Calculated properties

compound & space group & system & theory & remark & result & lab value \\
\hline
SrCoPdO6 & P-31m & +2% uniaxial strain along [0001], other dimensions held & r2SCAN & doubtful: a missing or small moment may come from starting with too little spin, or none & net moment 0.23 μB/atom & - \\
tetragonal Ba$_2$NbO$_6$Ti & P4/mmm & +3.38% shear strain between [100] and [001] & r²SCAN+rVV10 & - & density of states within about 0.2 eV of the Fermi level 0.212 states/eV per atom & - \\
monoclinic O$_8$Sb$_2$SnSr & C2/m & - & vdW-DF & - & mean electron mass 0.39 m_e & - \\
triclinic C$_{15}$H$_{15}$N$_3$O$_2$ & P$\bar{1}$ & at 2 GPa & rVV10 & - & volume 8.2 Å³/atom & C15H15N3O2 (P-1) at ambient pressure: volume 9.46 Å³/atom (120 K, diffraction) \\
tetragonal Cu$_8$Ga$_4$Mn$_2$TiZr & I4/mmm & - & r2SCAN & - & density 7.909 g/cm³; mean distance to the nearest neighbour 2.570 Å; lattice constant a 5.989 Å; lattice constant c 12.13 Å; mean distance from the Zr site to its 14 nearest neighbours 2.826 Å & - \\
monoclinic Ga$_4$Mn$_2$RhRu$_5$ & Cm & - & PBEsol & not the ground state & net moment 0.43 μB/atom & - \\
C20Br14N4 & P-1 & at 3 GPa & r²SCAN+D3(BJ) & doubtful & hole mass (harmonic mean over directions) 1.752 m_e & - \\
cubic FeGa & Pm$\bar{3}$m & - & PET-OMat-S (machine-learned potential) & - & energy of formation -0.04 eV/atom & - \\
tetragonal GaInNNi$_6$ & P4$_2$/mmc & - & PBEsol & - & calculated band gap 0.00 eV & - \\
rhombohedral Cr$_3$Mo$_3$Si$_2$ & R$\bar{3}$ & at 5 GPa & r2SCAN & - & lattice constant a 6.620 Å; lattice constant c 16.14 Å; density 8.134 g/cm³; mean distance to the nearest neighbour 2.349 Å; shortest distance from Cr to its first shell of neighbours 2.208 Å; longest distance from Cr to its first shell of neighbours 2.356 Å & - \\
rhombohedral Pd$_3$S$_5$Se & R3 & +1% biaxial strain in the (0001) plane & v2-sregTM & - & density of states within about 0.2 eV of the Fermi level 0.314 states/eV per atom & - \\
triclinic C$_{26}$H$_{12}$F$_6$P$_2$S$_4$ & P$\bar{1}$ & - & TASK & doubtful & hole mass (harmonic mean over directions) 4.073 m_e & - \\
tetragonal In$_2$Pt$_5$Sc & I4/mmm & +0.75% biaxial strain in the (001) plane & r2SCAN & - & volume 16.8 Å³/atom & - \\
tetragonal CoMoSi & P4/nmm & - & revTPSS & doubtful: it includes the strain energy of another functional's geometry & energy relative to the Pnma structure 78.29 meV/atom & - \\
Zn5HgSe6 & P1 & - & r2SCAN & - & median energy of the optical transitions 4.548 eV & - \\
LuY4P5 & #87 & (001) in-plane biaxial strain of +3%, no out-of-plane cell relaxation & r2SCAN & - & density of states within about 0.2 eV of the Fermi level 0.059 states/eV per atom; energy relative to the unstrained cell 27.11 meV/atom; mean in-plane stress, positive in tension 6.041 GPa & - \\